Computed values

SnO2 (tin dioxide) in No. 186, two-dimensional crystal, number of layers: 2 / r2SCAN+D3(BJ) / theoretical E_g^dir: 3.283 eV [measured: bulk SnO2 (rutile, P42/mnm): band gap = 3.5 eV]
zircon-type lutetium phosphate / HSE06@PBE / theoretical E_g^dir: 7.996 eV [measured: band gap = 8.3 eV]
GeSi2 in No. 12, (001) surface, H-terminated 10.0 Å slab / PBE0@PBE / theoretical E_g^dir: 2.783 eV
KAlMo2O8 (potassium aluminum molybdate) in No. 164, (10-10) surface, film thickness 4.9 Å / HSE06@PBE / theoretical E_g^dir: 2.148 eV
WS2 (tungsten disulfide) in No. 194, two-dimensional crystal, number of layers: 3 / DFT (PBE) / theoretical E_g^dir: 1.913 eV [measured: WS2 (P63/mmc): smallest direct gap = 1.97 eV (roughly, as the A exciton's energy, at an unstated temperature, by spectroscopic ellipsometry, on exfoliated multilayer flakes)]
beta-hafnium nitride bromide in No. 166, two-dimensional crystal, number of layers: 2 / r2SCAN+rVV10 / theoretical E_g^dir: 2.756 eV
In4Te2SeS in No. 6, two-dimensional crystal, number of layers: 2 / PBE+D3(BJ) / theoretical E_g^dir: 1.012 eV
InGaSb2 in No. 156, (11-20) surface, film thickness 6.8 Å / r2SCAN+D4 / theoretical E_g^dir: 1.158 eV [measured: bulk Ga0.5In0.5Sb (alloy, F-43m): band gap = 0.34 eV]